DFT results

crystal  symmetry  case  theory  average volume per atom [Å^3/atom]  experimental value
AlAs<sub>6</sub>GaIn<sub>4</sub>  P3m1, no. 156  -  LDA  26  -
CuAlCr4S8  F-43m  -  PBE  18  -
Al<sub>2</sub>InN<sub>4</sub>Y  Pmmm, no. 47  -  PET-OMat-S (machine-learned potential)  12  -
BiGeInSe<sub>4</sub>  I-4m2, no. 119  -  PET-OMAD-S (machine-learned potential)  25  -
CsCl-type BrTl  -  -  PBEsol  30  volume = 31.52 Å³/atom (diffraction)
Ag<sub>3</sub>Fe<sub>4</sub>MgO<sub>8</sub>  C2/m, no. 12  -  PBE+U  12  -
As<sub>2</sub>Ga<sub>4</sub>PSb  P3m1, no. 156  -  r²SCAN  24  -
ZnPb2SnO5  P3m1  -0.8% biaxial strain in the (0001) plane  rev-vdW-DF2  16  -